DFT results

Compound  Space group  System  observed  Functional  Average volume per atom [Å^3/atom]
Al₂Ti  Pmmn, No. 59  +0.75% equibiaxial strain in (001)  unstrained Al2Ti (Cmmm): volume = 16.09 Å³/atom (diffraction)  PET-OMAD-S (machine-learned potential)  16.4